| Crystal | Symmetry | System | Functional | Remark | Result | experiment |
|---|---|---|---|---|---|---|
| Th2IrGa3 | Pmma | no spin | GGA-PBE | - | E_form -0.7 eV atom⁻¹ | - |
| CsAc5Bi4S2 | P-3m1 | - | optB86b-vdW | - | net magnetization 0.0 μ_B/atom | - |
| tetragonal HgNa₂SnTe₄ | I4̄2m, #121 | - | HSE | - | volume 32 Å^3/atom | - |
| trigonal BiGaO₆Te | P312, #149 | - | r²SCAN | - | theoretical bandgap energy 2.8 eV | band gap 3.49 eV (298 K, UV-vis diffuse reflectance) |
| orthorhombic CsFeS₃Sn | Fmmm, #69 | - | r2SCAN linear response, Monte Carlo | - | linear-response Néel temperature T_N 552 K | - |
| monoclinic Li₂Mn₂O₅ | C2/m, #12 | - | r2SCAN+U | the magnetic order is undecided | net magnetization 0.7 μ_B/atom | - |
| trigonal C₂CoLiO₆ | P3̄1c, #163 | non-spin-polarized | r²SCAN | - | G-modulus 54 GPa; Young's modulus (Y) 135 GPa | - |
| NaNi2O4 | P21/m | - | r2SCAN+U | the magnetic order is undecided | largest local moment 0.94 Bohr magnetons; saturation magnetic polarisation J_s 0.15 T; energy by which FM order is favored over the best competing order 0.0 meV per magnetic atom | - |
| orthorhombic BaMnO₆Te | Imma, #74 | - | r2SCAN+U | - | largest local moment 2.46 Bohr magnetons; saturation magnetic polarisation J_s 0.00 T; energy by which FM order is favored over the best competing order -9 meV per magnetic atom | - |
| rock-salt KBr | Fm-3m | - | r2SCAN+rVV10 | - | theoretical density 2.83 g/cm³; energy relative to competing phases -303 meV/atom; cohesive energy 3.18 eV atom⁻¹ | density 2.75 g/cm³ (cubic, specific gravity), cohesive energy 142.1 kcal/mol, or 3.081 eV per atom (rocksalt, single crystal, atomization enthalpy from heat of formation) |
| zincblende manganese monotelluride | - | - | HSE | - | theoretical bandgap energy 2.8 eV | MnTe (zincblende, F-43m): band gap 3.18 eV (film, 10 K) |
| orthorhombic C₄FeSc₃ | Immm, #71 | - | GGA-PBE | - | bulk modulus 177 GPa | - |
| tetragonal tellurium(IV) oxide | P4̄2₁m, #113 | - | r2SCAN+D4 | - | theoretical smallest direct bandgap minus fundamental bandgap of an isolated layer 0.02 eV; single-layer E_vac − E_VBM (E_vac − E_F for a metal) 6.73 eV; vacuum potential step across an isolated monolayer 0.00 eV; theoretical ΔE_g (free-standing 1L − bulk) 1.36 eV; areal magnetization of an isolated monolayer 0 μB per nm² | - |
| D03 triiron silicide | - | transition: Curie | PBE linear response, Monte Carlo | - | T_C from linear-response J_ij 670 K | Curie temperature 808 K (Cu2MnAl type) |
| manganese metagermanate ilmenite | - | - | r2SCAN+U | - | largest local moment 4.16 Bohr magnetons; saturation magnetic polarisation J_s 0.00 T; energy by which FM order is favored over the best competing order -41 meV per magnetic atom | ordered moment 4.6 μB (for Mn, 4.2 K, time-of-flight neutron powder diffraction) |
| orthorhombic Cl₄MnZn | Fdd2, #43 | - | r2SCAN+U+rVV10 | - | volume 21 Å^3/atom | - |
| rhombohedral Bi₄Li₆Mg₃ | R3m, #160 | - | r²SCAN | - | E_form -0.6 eV atom⁻¹ | - |
| orthorhombic Ba₄OP₂ | Cmce, #64 | - | DD-r2SCANH with spin-orbit coupling | - | DD-r2SCANH minimum direct gap minus fundamental gap 0.00 eV | - |
| rhombohedral BaHg₂O₄Sr | R3̄m, #166 | - | HSEsol | - | net magnetization 0.0 μ_B/atom | - |
| tetragonal LaMn₂Si₂ | I4/mmm, #139 | - | r²SCAN | - | theoretical density 5.48 g/cm³; energy relative to competing phases -80 meV/atom; cohesive energy 4.58 eV atom⁻¹; DOS at E_F 0.58 per eV per atom | - |
| monoclinic CoNa₂O₃ | C2/m, #12 | - | r2SCAN+U | - | theoretical density 4.21 g/cm³; energy relative to competing phases 42 meV/atom | - |
| hexagonal BaH₃NaPd | P6₃/mmc, #194 | - | GGA-PBE | - | volume 16 Å^3/atom | - |
| triclinic Fe₄KNb₃O₁₂ | P1, #1 | - | r2SCAN+U | - | E_form -2.3 eV atom⁻¹ | - |
| cubic Ag₂F₆FeLi | Fm3̄m, #225 | - | HSE | - | theoretical smallest valence-to-conduction band separation at the same k-point 4.33 eV; theoretical density 5.32 g/cm³ | - |